formula & space group & method & remark & result & experiment \\
\hline
C$_{24}$H$_{32}$Br$_6$N$_4$Pb & P$\bar{1}$ & r2SCAN+rVV10 & - & first-neighbor distance r(N–H) 1.03 Å; first-neighbor distance r(H–C) 1.08 Å; d$_{NN}$(C–C) 1.37 Å; first-neighbor distance r(H–Br) 2.29 Å; first-neighbor distance r(Pb–Br) 3.00 Å & - \\
tetragonal Cu2Ge2Tm & I4/mmm & r²SCAN & - & luminous transmittance T$_{lum}$ for a 10 nm thin film 31 %; width of the photon-energy range with hyperbolic dispersion 0.00 eV; mean imaginary part of the interband dielectric function from 800 to 2500 nm 28 & - \\
Tl$_2$Co(H$_2$P$_2$O$_7$)$_2$·2H$_2$O & P$\bar{1}$ & r2SCAN+U & - & bulk elastic modulus 24 GPa & - \\
ScZr2TiO & P4/mmm & r²SCAN & - & ⟨V$_{Bader}$⟩(Sc) 12.6 Å3; ⟨V$_{Bader}$⟩(Zr) 21.9 Å3; ⟨V$_{Bader}$⟩(Ti) 21.9 Å3; ⟨V$_{Bader}$⟩(O) 10.7 Å3 & - \\
Bi2 Cl1 Gd1 O4 & P4/mmm & r²SCAN & - & size of the spin moment per gadolinium atom with spin-orbit interaction included 6.86 μB & - \\
potassium promethium neptunium sulfide (K$_3$Pm$_3$NpS$_8$) & R$\bar{3}$m & r2SCAN+rVV10 & - & effective hole mass parallel to the ab plane 14 m₀; effective mass of holes in the c direction 9.3 m₀ & - \\
niobium nickel boride (NbNiB) & Cmcm & r²SCAN & metallic, and in good metals electrons carry most of the heat & electronic part of the thermal conductivity at 300 K derived from the electrical resistivity via the W–F law 26 W m-1 K-1; K/μ 1.71; longitudinal sound velocity v$_L$ 7.48 km/s; speed of sound (transverse waves) 4.29 km/s; mean sound velocity v$_m$ 4.76 km/s; θ$_{Debye}$ 636 K; glass limit of κ$_{lat}$ 1.8 W m-1 K-1 & - \\
thallium gadolinium beryllium fluoride (TlGdBeF$_6$) & P2$_1$/m & r²SCAN & - & n-type DOS effective mass 44 m₀; effective density of states in the conduction band at 300 K 7.3e+21 cm^-3; energy offset of the next same-spin conduction band 0.00 eV; energy offset to the CBM of the other spin channel 0.52 eV; effective hole mass 3.2 m₀; DOS effective mass m*$_{DOS}$ (holes) 5.8 m₀ & - \\
silver chromium fluoride (Ag$_3$CrF$_7$) & Cmmm & r2SCAN+U & - & net magnetization 0.15 T; spin polarization P at the Fermi energy 100 % & - \\
Ag1 F4 H1 & Cmcm & r2SCAN+SOC & - & valence-band spin splitting 0.00 meV; k-linear spin-splitting coefficient of the valence band 0.00 eV Å; spin splitting of the conduction band 0.00 meV; CB spin-splitting coefficient α 0.00 eV Å & - \\
Mn1 O5 P1 Sn1 & P$\bar{1}$ & r2SCAN+U & - & effective mass of holes at an angle of 22° to [111] 5.5 m₀; effective mass of holes at an angle of 9° to [10$\bar{1}$] 7.2 m₀; hole effective mass m$_h$* at 10° from [010] 36 m₀ & - \\
niobium vanadium indium carbide (Nb$_4$V$_2$In$_3$C$_3$) & C2/c & r²SCAN & - & Nb 4d orbital occupancy per atom 4.1; niobium 4d band centre (filled states only, Fermi level at zero) -3.19 eV; V 3d orbital occupancy per atom 3.8; vanadium 3d band centre (filled states only, Fermi level at zero) -2.34 eV; In 5s orbital occupancy per atom 1.1; indium 5s band centre (filled states only, Fermi level at zero) -6.08 eV & - \\
intermetallic Ca$_3$PtAu$_3$ & C2/m & r²SCAN & - & 3d-projected local density of states at the Fermi level per eV per calcium atom 0.26; 5d-projected local density of states at the Fermi level per eV per platinum atom 0.17; 5d-projected local density of states at the Fermi level per eV per gold atom 0.039 & - \\
C6 Cs2 Fe1 Li1 N6 & Fm$\bar{3}$m & r²SCAN & - & average volume per atom 18 Å³ per atom & volume 18.46 Å³/atom (diffraction) \\
SrCaAuZn & Amm2 & r²SCAN & - & interband contribution to ε$_2$ at 3 eV 4.9; interband contribution to ε$_2$ at 5 eV 4.0 & - \\
calcium scandium selenide (CaSc$_3$Se$_4$) & Cmmm & r²SCAN & - & interband contribution to ε$_2$ at 3 eV 1.2; interband contribution to ε$_2$ at 5 eV 7.7 & - \\
sodium chromium fluoride (Na$_2$CrF$_5$) & C2/c & HSE06 & - & calculated bandgap 4.9 eV & - \\
intermetallic Ca$_2$Rh$_3$Al$_9$ & Cmcm & r²SCAN & - & wavelength of the dip in R(λ) 660 nm; reflectivity at the dip wavelength 37 % & - \\
intermetallic GdNi$_2$Sn$_2$ & P4/nmm & r²SCAN & - & ρ 8.83 g cm⁻³ & - \\
lithium calcium aluminum nitride (LiCaAlN$_2$) & P2$_1$/c & r2SCAN shifted to the HSE06 gap & - & long-wavelength refractive index 2.12; high-frequency dielectric constant 4.50; index of refraction n for 589 nm light 2.19; Δn (long-wavelength limit) 0.066; optical birefringence at 589 nm 0.074; Abbe's number 24 & - \\
potassium bismuth oxide (K$_4$Bi$_2$O$_5$) & P$\bar{1}$ & r2SCAN+SOC & - & valence-band spin splitting 0.00 meV; k-linear spin-splitting coefficient of the valence band 0.00 eV Å; spin splitting of the conduction band 0.00 meV; CB spin-splitting coefficient α 0.00 eV Å & - \\
potassium cadmium fluoride (K$_5$Cd$_3$F$_{12}$) & P$\bar{6}$2m & r²SCAN & - & cadmium electric field gradient (V$_{zz}$) 6.71 ×10²¹ V/m²; EFG asymmetry parameter η at the Cd site 0.39 & - \\
Sr3EuN2I2 & P3m1 & r2SCAN+rVV10 & - & electron band mass 0.89 m₀ & - \\
Cs1 Ho1 O8 Se2 & P$\bar{3}$ & r²SCAN & - & n-type DOS effective mass 0.61 m₀; effective density of states in the conduction band at 300 K 1.2e+19 cm^-3; splitting between the lowest and second-lowest conduction bands 1.14 eV; effective hole mass 9.8 m₀; DOS effective mass m*$_{DOS}$ (holes) 17 m₀; 300 K effective density of valence-band states N$_V$ 1.7e+21 cm^-3 & - \\
cobalt iron selenide (Co$_3$FeSe$_4$) & Cm & r²SCAN & - & first-neighbor distance r(Co–Se) 2.37 Å; first-neighbor distance r(Fe–Se) 2.40 Å & - \\
intermetallic NbRhIrCu & F$\bar{4}$3m & r²SCAN & - & interband contribution to ε$_2$ at 0.5 eV 61; interband contribution to ε$_2$ at 0.75 eV 53; interband contribution to ε$_2$ at 1 eV 49; interband contribution to ε$_2$ at 1.25 eV 42; interband contribution to ε$_2$ at 1.5 eV 43; interband contribution to ε$_2$ at 2 eV 28 & - \\
strontium gold arsenide (Sr$_2$AuAs) & Fm$\bar{3}$m & r2SCAN+rVV10 & - & ⟨V$_{Bader}$⟩(Sr) 19.1 Å3; ⟨V$_{Bader}$⟩(Au) 33.5 Å3; ⟨V$_{Bader}$⟩(As) 36.4 Å3 & - \\
intermetallic SrRh$_2$Bi$_2$ & P2$_1$/m & r²SCAN & - & unscreened intraband plasma energy 3.58 eV; minimum unscreened plasma energy over polarizations 2.22 eV; lowest plasmon energy ħω_pl 11.39 eV; plasmonic quality factor −ε$_1$/ε$_2$ at 633 nm 0.32; solar absorptance α$_s$ (opaque) 43 %; luminous transmittance T$_{lum}$ for a 10 nm thin film 40 % & - \\
intermetallic Ca$_2$PdIn$_3$ & P6$_3$/mmc & r²SCAN & - & C$_{abs}$/V of a small sphere in water (400–700 nm) 21 μm²/μm³; C$_{abs}$/V of a small sphere in water (700–1350 nm) 5.2 μm²/μm³ & - \\
H2 S1 Sr2 & P$\bar{3}$m1 & r2SCAN shifted to the HSE06 gap & - & long-wavelength refractive index 1.93; high-frequency dielectric constant 3.71; index of refraction n for 589 nm light 1.99; Δn (long-wavelength limit) 0.020; optical birefringence at 589 nm 0.025; Abbe's number 19 & - \\
intermetallic CaAgZn$_{10}$ & Pmmm & r²SCAN & - & average volume per atom 16 Å³ per atom & - \\
C$_{18}$H$_{30}$F$_2$O$_2$P$_2$ & P$\bar{1}$ & r2SCAN+rVV10 & - & n-type DOS effective mass 10 m₀; effective density of states in the conduction band at 300 K 8e+20 cm^-3; splitting between the lowest and second-lowest conduction bands 1.42 eV; effective hole mass 17 m₀; DOS effective mass m*$_{DOS}$ (holes) 13 m₀; 300 K effective density of valence-band states N$_V$ 1.2e+21 cm^-3 & - \\